DFT results

tin titanium selenide SnTi3Se8 (P-4)
functional: LDA
average volume per atom: 25.6 Å^3/atom

bismuth sulfide BiS2 (C2/m)
functional: PBE+D3(BJ)
average volume per atom: 23.2 Å^3/atom

BiIn3Se2Te4 (R3m)
functional: rev-vdW-DF2
average volume per atom: 29.9 Å^3/atom

titanium tungsten iridium silicide Ti4W3IrSi8 (Pm), +3% uniaxial strain along [010]
functional: r2SCAN
average volume per atom: 14.4 Å^3/atom

elpasolite Cs2LiYCl6 (Fm-3m)
functional: r2SCAN
average volume per atom: 28.9 Å^3/atom
experiment: volume 28.82 Å³/atom (diffraction)

scandium gallium aluminum nitride ScGa2Al3N6 (Cm)
functional: PBE
average volume per atom: 11.6 Å^3/atom

lanthanum yttrium iron oxide La3YFe4O12 (Im-3m)
functional: PBEsol
average volume per atom: 10.9 Å^3/atom

InF3 (Pm-3m)
functional: revPBE
average volume per atom: 18.7 Å^3/atom
experiment: InF3 (R-3c): volume 15.19 Å³/atom (diffraction)